When monoclinic O12Rb2Se4Zn3 [P21/c, No. 14] is calculated with LAK, the cell volume per atom is 17.5 Å³/atom. Experiment gives O12Rb2Se4Zn3 (P21/c) a volume of 17.32 Å³/atom (293 K, diffraction).

When hexagonal Ni5Pr [P6/mmm, No. 191] is calculated with GGA-PBEsol, the heat of formation is -0.24 eV/atom. Experiment gives it a formation enthalpy of -161 kJ/mol (298 K, aluminium solution calorimetry).

When rock-salt YS [Fm-3m] is calculated with revPBE, the heat of formation is -1.93 eV/atom.

When tetragonal As2Na2OTi2 [I4/mmm, No. 139] is calculated with revPBE, the spin moment per Ti atom is 0.35 μB.

When hexagonal AlC3Ta4 [P63/mmc, No. 194] is calculated with r²SCAN, the single-crystal elastic constant C66 is 172 GPa.

When monoclinic I6Pb5S2 [C2/m, No. 12] is calculated with DFT-LDA, the heat of formation is -0.57 eV/atom.

When Ba2ZrS4 [I4/mmm] is calculated with r2SCAN+rVV10, the heat of formation is -2.25 eV/atom.

We ran revPBE on ilmenite-type magnesium titanate (remark: of the electrons alone, at long wavelengths) and found that its optical refractive index is 2.16 and its birefringence Δn is 0.299. In experiments on MgTiO3 (R-3), the refractive index is 2.19 (geikielite (hexagonal), mean index).

When rutile germania is calculated with AM05, the shear modulus (isotropic average) is 133 GPa, the E (polycrystalline average) is 332 GPa, the polycrystalline Poisson's ratio ν is 0.252, the single-crystal elastic constant C11 is 286 GPa, the single-crystal elastic constant C12 is 160 GPa and the single-crystal elastic constant C13 is 165 GPa. Experimentally, GeO2 (P42/mnm) has a shear modulus of 150.8 GPa (rutile structure, 298 K, isotropic average), a Young's modulus of 378 GPa (tetragonal, isotropic average), a Poisson's ratio of 0.256 (rutile, 293 K, Hill average of single-crystal elastic constants, ultrasonic pulse), a C11 of 337.2 GPa (single crystal, ultrasonics), a C12 of 188.2 GPa (single crystal, ultrasonics) and a C13 of 187.4 GPa (rutile structure, 298 K).

When tetragonal Mn2Sb [P4/nmm] is calculated with rVV10, the net magnetic moment μ is 0.55 μ_B/atom. Measurements on Mn2Sb (P4/nmm) find a net moment of 0.58 μB/atom (roughly, on a bulk sample).

We ran r²SCAN on orthorhombic PRbSe6 [Pca21, No. 29] and found that its heat of formation is -0.42 eV/atom.

When LiF (lithium fluoride) is calculated with GGA-PBEsol, the ε∞ is 2.09. When LiF (Fm-3m) is measured, the electronic permittivity is 1.92.

When ThSi2 [P6/mmm] is calculated with MS2, the a is 4.063 angstrom and the c-axis lattice parameter is 4.159 angstrom. Measurements on it find a = 4.136, c = 4.126 Å (X-ray diffraction).

When Fe3C-type Pd3Si is calculated with rVV10, the a is 5.915 angstrom, the lattice parameter b is 7.671 angstrom and the c-axis lattice parameter is 5.357 angstrom. Experimentally, it has a = 5.735, b = 7.555, c = 5.26 Å (diffraction, on the paper's own axes).

We ran AM05 on Laves phase Bi2Cs and found that its a is 9.652 angstrom. In the lab, Bi2Cs (Fd-3m) shows a = 9.76 Å (C15 Cu2Mg type).

We ran GGA-PBEsol on tetragonal UB4 (uranium tetraboride) [P4/mbm, No. 127] and found that its cell volume per atom is 9.5 Å³/atom. Experiment gives it a volume of 9.97 Å³/atom (diffraction).

We ran HSEsol on cubic spinel zinc gallate and found that its single-crystal elastic constant C33 is 289 GPa, its single-crystal elastic constant C44 is 124 GPa and its single-crystal elastic constant C66 is 124 GPa.

We ran GGA-PBE on trigonal Mg3Sb2 (magnesium antimonide) [P-3m1, No. 164] and found that its a is 4.597 angstrom and its c-axis lattice parameter is 7.267 angstrom. Experimentally, it has a = 4.582, c = 7.244 Å (hexagonal).

When monoclinic KPb2Cl5 (potassium lead chloride) [P21/c, No. 14] is calculated with rev-vdW-DF2 (remark: it relaxed far from the starting structure), the a is 8.832 angstrom, the lattice parameter b is 7.914 angstrom, the c-axis lattice parameter is 12.500 angstrom and the β angle is 90.03 deg.

When BaHgS2 [Pmc21] (on the r2SCAN+rVV10 structure) is calculated with DD-RSH-CAM with spin-orbit coupling, the calculated smallest direct gap is 2.46 eV.

When cubic strontium fluoride [Fm-3m, No. 225] (geometry: r2SCAN) is calculated with G0W0 from r2SCAN, the calculated smallest direct gap is 11.20 eV.

When O'3-sodium nickel oxide [C2/m, No. 12] is calculated with RPBE, the shear modulus (isotropic average) is 57.3 GPa, the E (polycrystalline average) is 142 GPa, the polycrystalline Poisson's ratio ν is 0.241, the single-crystal elastic constant C11 is 118 GPa, the single-crystal elastic constant C12 is 70.3 GPa and the single-crystal elastic constant C13 is 40.8 GPa.

When δ-tantalum nitride [Fm-3m, No. 225] is calculated with rev-vdW-DF2, the a is 4.401 angstrom. As measured, it has a = 4.323 Å (cubic, combustion-synthesized powder).

When alpha-tellurium dioxide [P41212, No. 92] is calculated with optB86b-vdW, the heat of formation is -1.12 eV/atom. In the lab, it shows a formation enthalpy of -77.1 kcal/mol, or -1.11 eV/atom (298 K).

We ran r2SCAN+D4 on foordite (tin niobate) and found that its heat of formation is -2.63 eV/atom.

We ran LC-ωPBE on monazite-type strontium selenate (geometry: r2SCAN) and found that its calculated energy gap is 11.69 eV.

When Heusler LiPd2Ge [Fm-3m] is calculated with vdW-DF-cx, the compressional wave velocity vp is 4.50 km/s, the transverse sound velocity is 1.91 km/s and the Debye temperature TD is 250 K. Experiment gives LiPd2Ge (Fm-3m) a Debye temperature of 244 K (from the heat capacity's T³ term, on a polycrystal).

When CrC6O6 [Pnma] is calculated with B3LYP (remark: it relaxed far from the starting structure), the calculated smallest direct gap is 5.34 eV.

When tetragonal NiTa2O6 (nickel tantalate) [P42/mnm, No. 136] is calculated with BEEF-vdW, the a is 4.793 angstrom and the c-axis lattice parameter is 9.170 angstrom. Measurements on NiTa2O6 (P42/mnm) find a = 4.722, c = 9.15 Å (tri-rutile, powder, diffraction).

When olivine cobalt orthosilicate is calculated with GGA-PBE, the heat of formation is -1.50 eV/atom. Measurements on it find a formation enthalpy of -353 kcal/mol (single crystal, 298 K).

When triclinic KSbSe2 [P-1, No. 2] (based on the r²SCAN-rVV10 crystal structure) is calculated with B3LYP, the calculated energy gap is 2.50 eV.

We ran HSE on MnP-type NiSi [Pnma] and found that its heat of formation is -0.52 eV/atom. When it is measured, the formation enthalpy is -89.9 kJ/mol (298 K).